Bi₃GaO₆ (P2₁/c), fluorine replacing oxygen (FO) (site 2 of 3), 1 in 24 by SevenNet-l3i5 (machine-learned potential) -> substitution energy -1.71 eV
GeMnZr, (001) film, about 14 Å thick (on the ordered crystal's own axes), with Hf for the outermost Zr by PBEsol -> DOS near E_F (about ±0.2 eV) 0.787 states/eV per atom, spin polarisation of the electronic states near the Fermi level 11.99 %, largest on-site spin moment 1.160 μ_B
CaGe₂IrMn (I-4m2) by PET-OMat-S (machine-learned potential) -> heat of formation -0.52 eV per atom
Al₃Ge₂MnY₃(10-10) (P-62m), 6.0 Å film by MS0 (remark: not the ground state) -> DOS near E_F (about ±0.2 eV) 0.466 states/eV per atom, spin polarisation of the electronic states near the Fermi level -40.68 %, largest on-site spin moment 3.330 μ_B
BrIKRb (P4/mmm), neutral missing iodine atom (VI), 32-atom cell by AM05 -> net magnetic moment of the simulation cell (spin only) 1 μ_B, largest on-site spin moment 0.131 μ_B
CaGa₂Pt, (010) film, about 10 Å thick, with Sr for the outermost Ca by HISS -> DOS near E_F (about ±0.2 eV) 0.345 states/eV per atom
Ga5NPAs3 (Cm), (010) surface, 3.8 Å film by r²SCAN+D3(BJ)+SOC (remark: doubtful: it includes the strain energy of another functional's geometry) -> surface energy γ 0.65 J/m²
La2Rh2In (P4/mbm), (100) surface, 3.8 Å film by MS-B86bl -> DOS near E_F (about ±0.2 eV) 0.691 states/eV per atom
As₂BiLa₆P₃ (C2/m), neutral phosphorus on the arsenic site (PAs), 36-atom cell, from the pure elements by r2SCAN -> formation energy E_f 0.10 eV
Cr₂NbW (P4/mmm), molybdenum replacing tungsten (MoW), 1 in 8 by SG4 -> DOS near E_F (about ±0.4 eV) 0.651 states/eV per atom
Cs₂Cu₃F₁₂Hf (R-3m), neutral fluorine self-interstitial (Fᵢ), 36-atom cell by HSE12s (remark: not the ground state) -> calculated occupied-unoccupied gap 0.054 eV, net magnetic moment of the simulation cell (spin only) 7 μ_B, largest on-site spin moment 1.238 μ_B
MnP₄ (Cc), ruthenium replacing manganese (RuMn) (site 2 of 2), 1 in 8 by r2SCAN -> net magnetic moment of the simulation cell (spin only) 1 μ_B, largest on-site spin moment 0.874 μ_B
wolframite-type MgMoO₄ by OFR2 -> calculated largest E_g near the Fermi energy 2.707 eV, calculated occupied-unoccupied gap 2.707 eV [lab value: MgMoO4 (C2/m): optical gap 4.97 eV (the energy at which the edge's Urbach tails converge, from 100 to 500 K, by optical absorption, on a single crystal)]
Al₃CoHf₂ (P6₃/mmc), neutral boron at an interstitial site (Bᵢ), 36-atom cell, from the pure elements by MACE-MPA-0 (machine-learned potential) -> formation energy E_f 0.81 eV
KSTl (P2₁/m) by r2SCAN -> heat of formation -0.90 eV per atom
In2AlSb3 (Cmc21), (010) surface, 9.1 Å film by HSE06 -> E_vac − E_F 4.37 eV